PBEsol run on tetragonal HfTiMo2 [P4/mmm, #123] finished: atomic volume = 16.5 Å^3/atom
r2SCAN+D3(BJ) run on Bi3AsO4F4 [P1] (remark: doubtful) finished: harmonic average of the effective mass of holes over crystal directions = 0.926 m₀
PBEsol run on monoclinic TiAg2In [P2/m, #10] finished: formation energy from the elements = 0.00 eV atom⁻¹
r2SCAN-L run on rhombohedral CdZn3Se4 [R3m, #160], -2.4% isotropic strain within the (11-20) plane finished: calculated energy band gap = 1.16 eV; vs experiment: CdZn3Se4 (alloy, F-43m): band gap 2.46 eV (film, 15 K, photoluminescence)